Calculated properties

| Compound | Symmetry | Case | Method | Remark | Largest on-site spin moment [μ_B] | lab value |
|---|---|---|---|---|---|---|
| Eu$_{2}$Ir$_{4}$Mg$_{17}$ | I$\bar{4}$2m, No. 121 | - | PBE+U | - | 6.750 | - |
| CsZnCoF6 | Imma | - | r2SCAN | - | 3.210 | - |
| NiZnTi2O6 | R3 | -1% uniaxial strain along [1-100] | WC | - | 1.515 | - |
| F$_{12}$MnSb$_{2}$ | - | ultrathin sheet | PBEsol | - | 4.138 | - |
| MnSnO3 | R3c | - | r2SCAN | - | 4.475 | - |
| Co$_{3}$O$_{5}$Si | Pmn2$_{1}$, No. 31 | - | r2SCAN | - | 2.660 | - |
| MoReS$_{2}$Se$_{2}$ | P$\bar{6}$m2, No. 187 | - | HSE06 | - | 0.630 | - |
| CoLa$_{5}$O$_{16}$Os$_{3}$ | P$\bar{1}$, No. 2 | - | PBE+U | - | 2.670 | - |
| CrHf$_{2}$N$_{4}$Zr | Pmm2, No. 25 | - | HSE06 | - | 3.247 | - |
| LiPtCrF6 | P-31c | - | r2SCAN | - | 2.810 | - |
| lanthanum chromite (LaCrO3) | Pm-3m, No. 221 | - | MS2 | not the ground state | 2.669 | LaCrO3 (Pnma): ordered moment 2.49 μB (powder, for Cr, neutron diffraction) |
| cubic F$_{3}$KMn | - | - | PBE+U | - | 4.686 | ordered moment 5 μB (perovskite, for Mn) |
| AlFeLa$_{2}$O$_{6}$ | R$\bar{3}$, No. 148 | -1.6% (0001) biaxial strain | PBE | - | 3.954 | - |
| Ba$_{2}$MnO$_{9}$V$_{2}$ | P2$_{1}$, No. 4 | - | PBE+U | - | 3.090 | - |
| CuSi$_{4}$V$_{2}$ | Cmcm, No. 63 | - | PBE | - | 0.000 | - |
| FeLaO$_{6}$Sb$_{2}$ | R3, No. 146 | P = 7.5 GPa | PBEsol | - | 3.872 | - |